First-principles data

Task: estimate the MACE-MPA-0 (machine-learned potential) result for FeB (#63) (under biaxial strain of -1.2% in the (001) plane).
Answer: lowest optical phonon at the zone centre (negative if imaginary) 233.0 cm⁻¹

Q: What does DFT (r2SCAN) give for Mn₆N (#162) (remark: doubtful: a missing or small moment may come from starting with too little spin, or none)?
A: The energy of formation is 0.28 eV per atom.

Task: estimate the HSE12 result for Mg₂ScNi₃ (#123).
Answer: volume 14.4 Å³ per atom

Q: What does PBEsol+DMFT give for TiIr₃ (#194)?
A: The largest lasting moment of a d shell in the paramagnet is 0.099 μB, the largest instantaneous moment of a d shell is 1.571 μB and the mass enhancement of the quasiparticles is 1.036.

Task: estimate the DFT (r2SCAN) result for Sc₂O₂Se (#164).
Answer: hole mass (harmonic mean over directions) 0.504 m_e, shear modulus (Hill average) 76.26 GPa, Young's modulus (Hill average) 193.0 GPa, elastic constant C11 225.7 GPa and elastic constant C12 92.31 GPa

Q: What does PBEsol on HSE06 bands+SOC give for chalcopyrite ZnGeP₂ (#122) (under biaxial strain of +3.6% in the (001) plane)?
A: The hole mobility at 300 K (mean over directions) is 1084 cm²/(V s), the hole mobility at 300 K (in the strained plane, on average) is 774.4 cm²/(V s) and the hole mobility at 300 K (normal to the strained plane) is 1702 cm²/(V s).
In experiments on ZnGeP2 (I-42d), the hole mobility is 20 cm²/(V s) (1e+13 carriers per cm³, p-type).

Task: estimate the DFT-PBEsol result for Ti₂InC MAX phase (under biaxial strain of +3.6% in the (101̄0) plane, other dimensions fixed).
Answer: calculated band gap 0.00 eV
As measured, unstrained Ti2InC (P63/mmc) has a band gap of 0 eV (a metal, no gap).

Q: What does PET-OMat-S (machine-learned potential) give for BaCo₂Sb₂ (#139) (using the BaRh₂Sb₂ cell parameters) (remark: without LO-TO splitting)?
A: The top optical phonon is 219 cm⁻¹.

Task: estimate the r2SCAN50 result for K₂Na₂SnO₄ (#12) (using the K₂Na₂PbO₄ cell parameters).
Answer: calculated band gap 5.64 eV

Task: estimate the PBEsol+DMFT result for W₅VN₆ (#187).
Answer: largest lasting moment of a d shell in the paramagnet 0.143 μB, largest instantaneous moment of a d shell 1.717 μB and mass enhancement of the quasiparticles 1.049

Q: What does hybrid DFT (HSE06) give for ordered BaS₀.₅Se₀.₅ (#166) (-2.4% strain along the [0001] axis, no transverse cell relaxation)?
A: The mean distance to the nearest neighbour is 3.215 Å, the shortest distance from Ba to its first shell of neighbours is 3.197 Å and the longest distance from Ba to its first shell of neighbours is 3.267 Å.

Task: estimate the hybrid DFT (HSE06) result for Ba₂Sr₂Ti₂Te₇Se (#1) (at 6 GPa).
Answer: calculated smallest direct gap 1.100 eV

Task: estimate the SevenNet-0 (machine-learned potential) result for K₄SeSO₆ (#156).
Answer: energy of formation -1.64 eV per atom

Task: estimate the DFT (r2SCAN) result for Ru₄RhAl₅ (#83).
Answer: energy of formation -0.82 eV per atom

Q: What does optB88-vdW give for CN (Pnnm) (remark: without LO-TO splitting)?
A: The top optical phonon is 1307 cm⁻¹.
When CN (Pbca) is measured, the highest zone-centre phonon is 2340 cm⁻¹ (20 K, Raman spectroscopy).

Task: estimate the HISS result for CsCl₃ (#166).
Answer: volume 32.8 Å³ per atom

Q: What does revTPSS give for Ir₂Si₃ (#164)?
A: The volume is 14.4 Å³ per atom.

Q: What does HSE12s give for CsRb₃TlBr₅ (#1)?
A: The transverse speed of sound in a polycrystal is 1.278 km/s and the elastic Debye temperature is 121.3 K.

Task: estimate the r2SCAN+rVV10 result for ZrGeS₃Te (#156) (using the ZrSnS₃Te cell parameters).
Answer: calculated band gap 0.00 eV

Q: What does r2SCAN+SOC give for CuBiOTe (#129) (-0.75% uniaxial deformation along [100])?
A: The density of states within about 0.2 eV of the Fermi level is 0.101 states/eV per atom.

Q: What does BLYP give for V₂TaSn (#63) (under biaxial strain of -0.75% in the (001) plane)?
A: The calculated band gap is 0.00 eV.

Task: estimate the r2SCAN+D3(BJ) result for IrSnSe₄ (#12) (under biaxial strain of -0.8% in the (100) plane).
Answer: volume 22.9 Å³ per atom

Task: estimate the SevenNet-0 (machine-learned potential) result for TaWCN (#187).
Answer: bulk modulus 330 GPa

Task: estimate the rVV10 result for Zr₂SnPtSe₈ (#156) (under biaxial strain of +3% in the (0001) plane, other dimensions fixed) (remark: without LO-TO splitting).
Answer: top optical phonon 224 cm⁻¹